## LiPS₃ [C2/m, No. 12]
GGA-PBE results
theoretical density: 2.013 g/cm^3
avg. NN distance rNN: 2.148 Å
cell parameter a: 11.32 Å
unit-cell edge length b: 7.182 Å
unit cell dimension c: 6.748 Å
β (conventional cell): 126.2 deg
expt.: a = 11.116, b = 7.007, c = 6.525 Å (powder diffraction, on the paper's own axes)

## O₆PbSrZr₂ [Pmm2, No. 25]
GGA-PBEsol results
theoretical density: 6.646 g/cm^3
avg. NN distance rNN: 2.126 Å
cell parameter a: 4.124 Å
unit-cell edge length b: 5.845 Å
unit cell dimension c: 5.942 Å
average Sr-site bond length (5 nearest neighbors): 2.677 Å

## ordered ZrSi₁.₅Ge₁.₅C [Imm2, No. 44]
GGA-PBE results
theoretical density: 4.891 g/cm^3
avg. NN distance rNN: 2.180 Å
cell parameter a: 3.095 Å
unit-cell edge length b: 3.224 Å
unit cell dimension c: 34.61 Å
average distance from the Zr site to the atoms in its nearest-neighbour shell: 2.596 Å

## Al₈Mn₄Ta [I4/mmm, No. 139]
GGA-PBE results
theoretical density: 5.659 g/cm^3
avg. NN distance rNN: 2.536 Å
cell parameter a: 8.616 Å
unit cell dimension c: 4.875 Å
average Ta-site bond length (20 nearest neighbors): 3.110 Å

## C₃O₈Sn [P3m1, No. 156]
GGA-PBE results
theoretical density: 2.191 g/cm^3
avg. NN distance rNN: 1.369 Å
cell parameter a: 4.726 Å
unit cell dimension c: 11.08 Å
average C-site bond length (4 nearest neighbors): 1.632 Å

## GeSb [F-43m, No. 216]
GGA-PBE results
theoretical density: 4.823 g/cm^3
avg. NN distance rNN: 2.791 Å
cell parameter a: 6.445 Å
shortest Ge nearest-neighbor distance: 2.791 Å

## AuF₃Li₂ [I4/mmm, No. 139]
GGA-PBE results
theoretical density: 5.379 g/cm^3
avg. NN distance rNN: 2.001 Å
cell parameter a: 3.210 Å
unit cell dimension c: 16.04 Å
average Au-site bond length (6 nearest neighbors): 2.530 Å

## CdPbSe₂ [R3m, No. 160]
GGA-PBE results
theoretical density: 5.729 g/cm^3
avg. NN distance rNN: 2.782 Å
cell parameter a: 4.431 Å
unit cell dimension c: 48.86 Å
average distance from the Se site to the atoms in its nearest-neighbour shell: 2.818 Å

## cubic K3Bi [Fm-3m], +2% uniaxial strain along [110]
r²SCAN results
theoretical density: 3.368 g/cm^3
avg. NN distance rNN: 3.723 Å
shortest Bi nearest-neighbour distance: 3.721 Å
maximum first-shell Bi–neighbour separation r_max: 3.757 Å
mean ε_trans: -0.529 %
expt.: unstrained K3Bi (hexagonal, P63/mmc): density = 2.98 g/cm³ (calculated density)

## O₆Sn₃Zr [P4/mmm, No. 123]
GGA-PBEsol results
theoretical density: 6.565 g/cm^3
avg. NN distance rNN: 2.203 Å
cell parameter a: 4.111 Å
unit cell dimension c: 8.134 Å
average Zr-site bond length (6 nearest neighbors): 2.057 Å

## O₃PrSm [P3m1, No. 156]
GGA-PBEsol results
theoretical density: 7.904 g/cm^3
avg. NN distance rNN: 2.325 Å

## NbZr2O6 [Immm]
GGA-PBE results
theoretical density: 6.274 g/cm^3
avg. NN distance rNN: 2.185 Å
cell parameter a: 3.596 Å
unit-cell edge length b: 5.062 Å
unit cell dimension c: 10.80 Å
average Nb-site bond length (8 nearest neighbors): 2.179 Å

## Al₂Mg₂O₅ [P-1, No. 2]
GGA-PBE results
theoretical density: 3.014 g/cm^3
avg. NN distance rNN: 1.812 Å
cell parameter a: 3.006 Å
unit-cell edge length b: 7.165 Å
unit cell dimension c: 9.720 Å
average Al-site bond length (3 nearest neighbors): 1.783 Å

## pyrochlore La₂O₇Ti₂, +1% (001) biaxial strain
r²SCAN results
theoretical density: 5.621 g/cm^3
avg. NN distance rNN: 2.071 Å
shortest La nearest-neighbour distance: 2.267 Å
maximum first-shell La–neighbour separation r_max: 2.267 Å
εzz (z normal to the (001) plane): -0.859 %
expt.: unstrained La2O7Ti2 (monoclinic layered perovskite, P21): density = 5.78 g/cm³ (theoretical density from unit cell)

## Fe₂Pt [P-3m1, No. 164]
GGA-PBEsol results
theoretical density: 13.08 g/cm^3
avg. NN distance rNN: 2.586 Å
cell parameter a: 2.654 Å
unit cell dimension c: 6.385 Å
average Fe-site bond length (12 nearest neighbors): 2.630 Å

## Au₃Co₃Sn₂ [R-3m, No. 166]
GGA-PBEsol results
theoretical density: 12.69 g/cm^3
avg. NN distance rNN: 2.566 Å
cell parameter a: 4.074 Å
unit cell dimension c: 27.44 Å
average Au-site bond length (14 nearest neighbors): 3.226 Å